Computed values

We ran PBE+D3(BJ) on 1T-hafnium(IV) selenide and found that its mean atomic volume is 24 Å³/atom. When Nb$_{2}$Ta$_{2}$ZrN$_{5}$ in R3m, no. 160 is calculated with DFT-r2SCAN, the mean atomic volume is 11 Å³/atom. When Mg$_{5}$CdTe$_{6}$ in C2, no. 5 (-1% uniaxial strain along [010]) is calculated with PET-MAD-S 1.6 (machine-learned potential), the mean atomic volume is 27 Å³/atom. When α-quartz silicon(IV) oxide in P3$_{2}$21, no. 154 (-1% biaxial strain in the (0001) plane) is calculated with PET-OMAD-S+D3(BJ) (machine-learned potential), the mean atomic volume is 12 Å³/atom. When unstrained SiO2 (P3221) is measured, the volume is 12.56 Å³/atom (diffraction). We ran SevenNet-0 (machine-learned potential) on Au$_{2}$SrO$_{4}$ in I4$_{1}$/a, no. 88 and found that its mean atomic volume is 15 Å³/atom. Experiment gives it a volume of 13.88 Å³/atom (diffraction). When 3R-MoS2 in R3m (+1.5% biaxial strain in the (0001) plane) is calculated with GFN1-xTB (tight binding) (remark: doubtful: it relaxed to a cell whose proportions differ from the given one's by over 8%), the mean atomic volume is 18 Å³/atom. In experiments on unstrained MoS2 (R3m), the volume is 17.61 Å³/atom (diffraction). When InAlN2 in P3m1 (-2% biaxial strain in the (0001) plane) is calculated with DFT (LDA), the mean atomic volume is 12 Å³/atom. We ran DFT-PBE on Al$_{4}$Ga$_{2}$AsPSb$_{4}$ in P3m1, no. 156 (-0.8% biaxial strain in the (0001) plane) and found that its mean atomic volume is 27 Å³/atom. We ran PET-MAD-S 1.6 (machine-learned potential) on ordered Mg$_{0.5}$Cd$_{0.5}$Se in R3m, no. 160 (-0.5% biaxial strain in the (10-10) plane) and found that its mean atomic volume is 27 Å³/atom. When TiO2 in Pnma (+3% biaxial strain in the (001) plane) is calculated with Buckingham (force field) (remark: doubtful: it relaxed to a cell whose proportions differ from the given one's by over 8%), the mean atomic volume is 17 Å³/atom. Measurements on unstrained TiO2 (P42/mnm) find a volume of 10.40 Å³/atom (diffraction). We ran DFT (LDA) on Pd$_{3}$CoGeSi$_{3}$ in Pm, no. 6 and found that its mean atomic volume is 14 Å³/atom. We ran GFN1-xTB (tight binding) on hexagonal-diamond germanium in P6$_{3}$/mmc, no. 194 and found that its mean atomic volume is 24 Å³/atom. When Ge (Fd-3m) is measured, the volume is 22.64 Å³/atom (298 K, diffraction). We ran EAM (force field) on NiPtFe$_{2}$ in Cmmm, no. 65 and found that its mean atomic volume is 12 Å³/atom. We ran PET-MAD-S 1.6 (machine-learned potential) on Pt3NiSi4 in Pm (+1% biaxial strain in the (001) plane) and found that its mean atomic volume is 14 Å³/atom. When ordered Hg$_{0.5}$Zn$_{0.5}$S in Cm, no. 8 (-1.5% biaxial strain in the (010) plane) is calculated with DFT-r2SCAN, the mean atomic volume is 22 Å³/atom. We ran DFT-r2SCAN on diamond cubic elemental tin and found that its mean atomic volume is 35 Å³/atom. When it is measured, the volume is 34.19 Å³/atom (diffraction). We ran SevenNet-l3i5+D3(BJ) (machine-learned potential) on ordered Mg$_{0.25}$Zn$_{0.75}$O in Pmm2, no. 25 (at 5 GPa) and found that its mean atomic volume is 12 Å³/atom. We ran DFT-PBEsol on Hf$_{3}$N$_{2}$O$_{3}$ in Cmcm, no. 63 (remark: doubtful) and found that its mean atomic volume is 14 Å³/atom. We ran DFT-PBEsol on ordered Ta$_{0.25}$Nb$_{0.75}$O$_{2}$ in C2/m, no. 12 and found that its mean atomic volume is 12 Å³/atom. We ran PBE+U on RbK2CrF7 in P4/mbm and found that its mean atomic volume is 17 Å³/atom. We ran SevenNet-l3i5 (machine-learned potential) on L10 MnIr in P4/mmm, no. 123 (+2.4% biaxial strain in the (110) plane) and found that its mean atomic volume is 13 Å³/atom. Experimentally, unstrained MnIr (P4/mmm) has a volume of 13.53 Å³/atom (diffraction). When B1 germanium carbide is calculated with DFT-PBEsol, the mean atomic volume is 10 Å³/atom. When Ni$_{3}$Zr$_{3}$Sb$_{4}$ in I$\bar{4}$3d, no. 220 is calculated with DFT-PBE, the mean atomic volume is 19 Å³/atom. Measurements on Ni3Zr3Sb4 (I-43d) find a volume of 18.60 Å³/atom (295 K, diffraction). We ran PET-OMAD-S (machine-learned potential) on rock-salt ScAs in Fm-3m and found that its mean atomic volume is 20 Å³/atom. In the lab, ScAs (Fm-3m) shows a volume of 20.39 Å³/atom (diffraction).